monoclinic Bi1 P1 Rh2 S2 (#4) was studied in PBE0 (remark: doubtful: it includes the strain energy of another functional's geometry), where its mixing energy relative to RhBiS and RhPS in the P213 structure equals 113.8 meV per atom.

Within r2SCAN, a neutral interstitial Li atom (Li(i)) in rhombohedral As1 O6 Sr2 Y1 (#148) (30-atom supercell) is found to have a maximum atomic displacement in the host lattice of 0.422 Å.

Within Hartree-Fock, a neutral Li interstitial in double perovskite Ba2MoNiO6 (Fm-3m) (40-atom cell) (remark: not the ground state) is found to have a total spin magnetic moment of the cell of 7 μ_B and a largest on-site spin moment of 1.907 μ_B.

In the lab, undoped Ba2 O6 Ti1 Zr1 (alloy, Pm-3m) shows a band gap of 3.3 eV (diffuse reflectance). Within HSE06, a neutral Ba vacancy (VBa) in tetragonal Ba2 O6 Ti1 Zr1 (#99) (30-atom supercell) is found to have a calculated largest spacing between adjacent energy levels near the Fermi level of 3.068 eV, a calculated highest occupied to lowest unoccupied eigenvalue gap of 0.000 eV, a total spin magnetic moment of the cell of 2 μ_B and a largest on-site spin moment of 0.326 μ_B.

Within PBEsol, a (010) film of RuCuO4 (about 9 Å thick ({100} on the underlying tetragonal axes), with S for the outermost O) is found to have an electronic density of states near the Fermi level (within about 0.2 eV) of 0.535 states/eV per atom.

S substituting for As (8-fold site) in CsMg4As3 (P4/mmm) (1 in 12) was studied in PBE0 (remark: doubtful), where its total spin magnetic moment of the cell equals 0.000 μ_B and its largest on-site spin moment equals 0.000 μ_B.

Within optPBE-vdW, Hg incorporated on the Al sublattice (HgAl) in orthorhombic Al2 Se4 Sr1 (#66) (1 out of 16) (remark: doubtful: it includes the strain energy of another functional's geometry) is found to have a ΔE_sub of 3.51 eV.

Within HSE06, tetragonal Ag1 K1 Li1 O4 V1 (#82) is found to have a crystal density of 3.981 g/cm3, a mean nearest-neighbour (NN) spacing of 1.955 Å, an average distance from Ag to its 4 nearest neighbors of 2.395 Å and an average distance from Li to its 4 nearest neighbors of 2.002 Å.

Within r2SCAN-L, tetragonal Co2 Cu1 O1 Pd1 (#123) is found to have a magnetic moment per atom of 0.56 μB per atom.

As incorporated on the Se sublattice (AsSe) in rhombohedral Ag3 Br1 Se3 Te1 (#160) (1 out of 12) was studied in r2SCAN, where its ΔE_sub equals 0.98 eV.

Within r2SCAN+rVV10, Co incorporated on the Te sublattice (CoTe) in γ-TeO2 (#19) (1 out of 8) is found to have a total spin magnetic moment of the cell of 5 μ_B and a largest on-site spin moment of 3.091 μ_B.

Ti substituting for Al (site 2 of 2) in CaAl2O4 (P21/m) (1 in 16) was studied in HISS (remark: doubtful), where its calculated largest spacing between adjacent energy levels near the Fermi level equals 4.319 eV.

orthorhombic Al1 O4 V1 (#63) was studied in PBEsol (remark: doubtful), where its conduction-band effective mass equals 2.27 m₀.

tetragonal C2 Mg1(110) (#136) (thickness t = 11.1 Å) was studied in MGGAC, where its ionization potential (IP) equals 6.85 eV.

Mg2RhAl4Ge2 (C2/m) was studied in MS-PBEl, where its electronic density of states near the Fermi level (within about 0.4 eV) equals 0.229 states/eV per atom.

A thin (100)-oriented layer of Ag1 Ca1 Cu1 Si2 (≈8 Å thick, Ag → Pd substitution at the outermost Ag sites) was studied in r2SCAN, where its WF equals 4.12 eV.

Within r2SCAN, NaAgPbSe2 (P2/c) is found to have a conduction-band effective mass of 0.31 m₀.

Within PBEsol, the (100) surface of SmRhO3 (Pnma) (5.7 Å film) is found to have a calculated bandgap energy of 0.00 eV.

hexagonal K2 Na1 P1 (#186) was studied in HSE06@PBE, where its calculated bandgap energy equals 0.87 eV.

Within LDA, Ce incorporated on the Ti sublattice (CeTi) in 1T-TiS2 (1 out of 9) (remark: doubtful: it includes the strain energy of another functional's geometry) is found to have a ΔE_sub of 0.21 eV.

monoclinic Al1 As4 Ga1 Sr3 (#8) was studied in PET-OMat-S (machine-learned potential), where its K0 equals 35 GPa.

Hf incorporated on the Nb sublattice (HfNb) in Heusler NbNi2Ga (#225) (1 out of 8) was studied in r2SCAN, where its ΔE_sub equals -0.86 eV.

A thin (101)-oriented layer of Al1 Y4 Zn1 (≈10 Å thick, Y → Lu substitution at the outermost Y sites) was studied in WC, where its calculated bandgap energy equals 0.00 eV.

The (11-20) surface of PdAs2O6 (P-31m) (9.8 Å film) was studied in PBEsol, where its EA equals 6.39 eV.